Q: What does PBEsol give for Ag2Cu3 [C2/m, No. 12]?
A: The formation energy is 0.10 eV/atom.

Q: What does r2SCAN give for Ba3SrZn4O8 [Pm, No. 6]?
A: The mean distance from Sr to its 7 nearest neighbours is 2.679 Å and the mean distance from Ba to its 7 nearest neighbours is 2.787 Å.

Q: What does LDA give for Cu3Au-type TaIr3 (external pressure of 8 GPa)?
A: The lowest optical phonon at the zone centre (negative if imaginary) is 139.9 cm⁻¹.

Task: estimate the PET-OMAD-S (machine-learned potential) result for ordered Mg0.4Zn0.6Se [I-4m2, No. 119] (remark: without LO-TO splitting).
Answer: highest zone-center phonon 341 cm-1

Q: What does PET-OMAD-S (machine-learned potential) give for K2PdH6 [Fm-3m, No. 225] (remark: without LO-TO splitting)?
A: The highest zone-center phonon is 1963 cm-1.

Q: What does HSE06 give for ScPdGa5 [P4/mmm, No. 123]?
A: The density of states within about 0.2 eV of the Fermi level is 0.325 states/eV per atom.

Task: estimate the PBEsol+D3(BJ) result for SrCaZnBi2 [Cmc2_1, No. 36] (remark: doubtful: it includes the strain energy of another functional's geometry).
Answer: formation energy -0.71 eV/atom

Q: What does HSEsol+SOC give for KTiO3 [C2/m, No. 12] (cell parameters taken from KHfO3)?
A: The lowest optical phonon at the zone centre (negative if imaginary) is -140.9 cm⁻¹.

Task: estimate the r2SCAN result for NiIr2 [P-3m1, No. 164].
Answer: volume 13.2 Å³/atom

Task: estimate the r2SCAN result for Ti4IrAg [P4/mmm, No. 123].
Answer: density of states within about 0.2 eV of the Fermi level 0.494 states/eV per atom, Drude plasma energy (mean over directions) 3.317 eV, Drude plasma energy (in the basal plane) 3.632 eV, Drude plasma energy (along c) 2.576 eV, resistivity times mean free path, ρλ (mean over directions) 17.06 10⁻¹⁶ Ω m² and resistivity times mean free path, ρλ (in the basal plane) 14.39 10⁻¹⁶ Ω m²

Task: estimate the HSE06 result for In3Ga2N4As [R3m, No. 160] (uniaxially strained by +0.75% along [0001]).
Answer: density of states within about 0.2 eV of the Fermi level 0.051 states/eV per atom, energy relative to the unstrained cell 0.497 meV/atom and uniaxial stress, positive in tension 1.486 GPa

Q: What does HSE06 give for SrHg3Ga [I4mm, No. 107] (uniaxially strained by +1.5% along [100])?
A: The calculated band gap is 0.00 eV.

Task: estimate the PBEsol result for Zr2PdSb3 [P-4m2] (-1.5% biaxial strain in the (001) plane).
Answer: lowest optical phonon at the zone centre (negative if imaginary) 68.97 cm⁻¹

When AlN (P63mc) at ambient pressure is measured, the volume is 10.43 Å³/atom (diffraction).
Q: What does PBEsol give for AlN [P4_2/mnm, No. 136] (external pressure of 3 GPa)?
A: The volume is 10.7 Å³/atom.

Q: What does PBEsol give for Ta2Nb2CN [Pm, No. 6] (cell parameters taken from Ta2V2CN)?
A: The electron-phonon coupling constant λ is 0.350 and the electrons' mean free path at 300 K is 9.991 nm.

Q: What does GAM give for Sc2AlN3 [I4/mmm, No. 139] (uniaxially strained by +0.75% along [001])?
A: The calculated smallest direct gap is 0.461 eV.

Q: What does HSE06 give for Sc3As2Se [Immm, No. 71]?
A: The volume is 20.3 Å³/atom.

When unstrained BN (zinc blende, F-43m) is measured, the highest zone-centre phonon is 1055 cm⁻¹ (UV Raman).
Q: What does HISS give for cubic BN (uniaxial ε_[001] = +3.6%, ε⊥ = 0) (remark: without LO-TO splitting)?
A: The highest zone-center phonon is 1073 cm-1.

Q: What does HSE06 give for Ta2PdAuAl2 [C2/m]?
A: The density of states within about 0.2 eV of the Fermi level is 0.420 states/eV per atom.

Q: What does PBEsol give for MnFe2Sn [Fm-3m, No. 225] (remark: not the ground state)?
A: The volume is 12.6 Å³/atom.

Task: estimate the PET-OMat-S (machine-learned potential) result for AlIrZn2 [I-4m2, No. 119].
Answer: formation energy -0.38 eV/atom

Q: What does BLYP give for La3SnN [Pm-3m]?
A: The volume is 28.5 Å³/atom.

Task: estimate the r²SCAN+rVV10+SOC result for Ga4GeBi2Se [I-42m, No. 121].
Answer: volume 27.5 Å³/atom

Task: estimate the PBEsol result for CaScTaPt2 [I-4m2, No. 119].
Answer: resistivity at 300 K 30.0 μΩ cm